Computed values

r²SCAN gives the (021) facet of Hf₃SnO₈ (space group P2, #3) an E_surf of 1.6 J/m². r²SCAN predicts that Mg3RuGa2 (space group Immm) has an atomic volume of 18 Å3/atom. r²SCAN gives CdP₂H (space group C2/c, #15) an ε_elec from r2SCAN of 9.16. r²SCAN gives the (051) surface of K6SeS2 (space group Immm) an E_surf of 0.2 J/m². r²SCAN gives the (10-12) facet of GaBO₃ (space group P6₃22, #182) an E_surf of 0.8 J/m². r²SCAN predicts that the (201) facet of UHf₃C₄ (space group Cmmm, #65) has an E_surf of 1.6 J/m². r2SCAN+rVV10 predicts that Hg5Cd41Te (space group P3) has a heat of formation of 0.0 eV per atom. HSE06 predicts that Zn₂Mo₃O₈ (space group P6₃mc, #186) has a computed band-gap energy of 3.0 eV. In the lab, Zn2Mo3O8 (P63mc) shows a band gap of 1.75 eV (polar hexagonal A2Mo3O8 (kamiokite type), single crystal, optical transmittance).